Calculated properties

Compound, Symmetry, System, measured, Method, Result
CoPtO2 delafossite, -, -, -, r2SCAN meta-GGA, density of states within about 0.2 eV of the Fermi level 0.129 states/eV per atom
Al3P2As, "Cm, No. 8", -, -, r2SCAN meta-GGA, lattice constant a 20.36 Å; lattice constant b 3.922 Å; lattice constant c 6.789 Å; density 2.830 g/cm³; mean distance to the nearest neighbour 2.384 Å; β of the conventional cell 109.4 °
Cu2PdFe, "P4mm, No. 99", -, -, PET-OMat-S (machine-learned potential), elastic constant C44 91.05 GPa; Poisson's ratio (Hill average) 0.325; longitudinal speed of sound in a polycrystal 4.848 km/s; transverse speed of sound in a polycrystal 2.468 km/s; elastic Debye temperature 351.8 K
Ag5Cd, "P4/mmm, No. 123", -, -, PET-OMAD-S (machine-learned potential), formation energy -0.02 eV/atom
LaSeS, "Cm, No. 8", -, -, r2SCAN meta-GGA, formation energy -2.04 eV/atom
Al2Pt3Sr, "P6/mmm, No. 191", -, -, DFT (PBEsol), resistivity at 300 K 10.3 μΩ cm
2H-SiC, -, "[0001] axis strained by -4.5%, remaining dimensions unchanged", "unstrained SiC (2H, P63mc): electronic permittivity = 6.84 (along c), refractive index = 2.6686 (at 500 nm); unstrained SiC (6-layer polytype, P63mc): size of the birefringence = 0.043 (at 589 nm, Thibault's sodium-light value)", DFT (PBEsol), lowest optical phonon at the zone centre (negative if imaginary) 250.1 cm⁻¹; mean electronic relative permittivity 7.012; long-wavelength refractive index (mean over directions) 2.648; birefringence (extraordinary less ordinary index) 0.035
anatase (TiO2), -, (001)-plane biaxial strain: -1.6%, -, GFN1-xTB (tight binding), "energy relative to the unstrained cell 3.596 meV/atom; mean in-plane stress, positive in tension -3.499 GPa"